Calculated properties

GGA-PBEsol predicts that LiCo2P2 (I4/mmm) has a calculated band gap of 0.00 eV. HSE gives GaZr₆Sb (Pm3̄) a calculated band gap of 0.00 eV. TPSSh predicts that SeO3 (Pnna) has a calculated band gap of 2.20 eV. GGA-PBEsol gives AgSbS (Pmn2₁) a calculated band gap of 0.00 eV. mBJ gives In3AlAs3Sb (Pmm2) (at 0.5 GPa) a calculated band gap of 0.57 eV. HISS gives Al₇N₂P₄As (R3m) (cell parameters taken from Ga₇N₂P₄As) a calculated band gap of 0.95 eV. HSE gives PdSeO₃ (P2₁/m) a calculated band gap of 2.83 eV. In the lab, PdSeO3 (P21/m) shows an optical gap of 2.71 eV (nanostructure, 2 layers, UV-vis absorption). GGA-PBEsol gives CuCdOS (P4/nmm) (-1.5% biaxial strain parallel to (100)) a calculated band gap of 0.00 eV. LMBJ gives Mg₃BN₃ (P4/mmm) (at 15 GPa) a calculated band gap of 1.08 eV. HSE06+D3(BJ) predicts that GeS2 (P42/nmc) (+2.4% shear strain between [100] and [001]) has a calculated band gap of 2.37 eV. In the lab, unstrained GeS2 (amorphous) shows an optical gap of 3.07 eV (298 K, Tauc gap). r²SCAN gives RuSc₂PbO₆ (R3) (remark: doubtful: the gap is so narrow that the bands may be crossed or inverted) a calculated band gap of 0.04 eV. DD-r²SCANH predicts that ordered LaMo₀.₅W₀.₅N₃ (Pm) has a calculated band gap of 1.31 eV. HSE predicts that TlPbCsCl₆ (P312) (+2% biaxial strain parallel to (112̄0)) has a calculated band gap of 2.99 eV. HSE gives ordered CuIn₀.₅Al₀.₅S₂ (I4̄2m) (uniaxially strained by -3% along [001]) a calculated band gap of 1.75 eV. DD-r²SCANH predicts that PtAg₂F₆ (R3̄) has a calculated band gap of 6.21 eV. r²SCANh gives BaLi₄Sb₂ (R3̄m) a calculated band gap of 1.24 eV. vdW-DF3-opt1 predicts that Bi₂Cd₄O (I4/mmm) has a calculated band gap of 0.00 eV. DD-r²SCANH predicts that NbZrO₄F (P222₁) has a calculated band gap of 5.78 eV. HSE gives InNaRb₂I₄ (P2/m) (+1.5% biaxial (100) strain at constant perpendicular cell length) a calculated band gap of 3.52 eV. HSE gives Ge₆SiO₈ (F4̄3m) a calculated band gap of 3.45 eV. HISS gives AlRhRuMo₅ (Pmm2) a calculated band gap of 0.00 eV. HSE gives ordered AuAlSe₀.₅S₁.₅ (P1) a calculated band gap of 1.34 eV. B1WC gives ScSeF (Pnma) (cell parameters taken from YSeF) a calculated band gap of 2.71 eV. HSE predicts that Al₃AgTi (P3m1) has a calculated band gap of 0.00 eV.